DFT results

Crystal	Space group	Case	measured	Functional	Remark	Average volume per atom [A^3/atom]
W3MoSi8	C2/m	-	-	PBEsol	-	13.4
trigonal Cd₂ZnS₂Se	P3m1	-	-	LDA	-	22.9
hexagonal In₂PI	P6̄m2	-	-	LDA	-	35.4
Cu3Au-type HfRh₃	-	-1.2% biaxial strain in the (001) plane	unstrained HfRh3 (Pm-3m): volume 14.96 Å³/atom (diffraction)	PBEsol	-	14.6
rhombohedral Si₇C₃	R3m	+1.5% biaxial strain in the (0001) plane	-	BLYP	-	15.1
hexagonal HfMoS₄	P6̄m2	-	-	LDA	-	18.4
rhombohedral PbSiP₂	R3m	at 2 GPa	-	LDA	-	23.6
rhombohedral Bi₂FeAlO₆	R3	-0.5% uniaxial strain along [0001]	-	PBEsol	not the ground state	11.7